Simulation summary

Q: What does PBEsol give for AlTaO₄ (space group Cmc2₁)?
A: The computed electronic band gap is 3.3 eV.

When Mg (P63/mmc) is measured, the band gap is 0 eV (a metal, no gap).
Q: What does r2SCAN give for face-centered cubic Mg?
A: The computed electronic band gap is 0.0 eV.

Task: estimate the HSE06@PBE result for Ge₂CO₆ (space group C222).
Answer: computed electronic band gap 5.2 eV

Task: estimate the HSE06@PBE result for an isolated sheet of SnGe₃Se₄ (biaxial in-plane strain ε = -1.6%).
Answer: computed electronic band gap 1.2 eV

Q: What does optB88-vdW give for InLiH₂F₂ (space group R3m)?
A: The computed electronic band gap is 2.2 eV.

Q: What does PBEsol give for ScInAl₂O₆ (space group R3) (-2% (112̄0) biaxial strain)?
A: The computed electronic band gap is 3.4 eV.

Q: What does BLYP give for Mg2Zn4S3Se3 (space group P3m1)?
A: The computed electronic band gap is 1.7 eV.

Task: estimate the r2SCAN result for Ga₄P₂AsSb (space group Pm).
Answer: computed electronic band gap 0.3 eV

In experiments on CaTiO3 (Pnma), the band gap is 3.4 eV (ceramic, approximate).
Task: estimate the WC result for cubic CaTiO3 (space group Pm-3m).
Answer: computed electronic band gap 1.9 eV

In the lab, WS2 (3R, R3m) at ambient pressure shows an optical gap of 2.07 eV.
Q: What does TPSS give for 3R-WS₂ (1.5 GPa)?
A: The computed electronic band gap is 0.8 eV.

Task: estimate the MS2 result for Fe2Ga (space group Cmmm) (at 12 GPa).
Answer: computed electronic band gap 0.0 eV

Q: What does LDA give for NaCrO₂ (space group C2/m) (-1.5% (001) biaxial strain)?
A: The computed electronic band gap is 1.4 eV.